* fluorite-type lead dioxide, at a pressure of 4.5 GPa: vdW-DF2 average volume per atom 13.7 Å³ per atom [measured: PbO2 (P42/mnm) at ambient pressure: volume = 13.88 Å³/atom (diffraction)]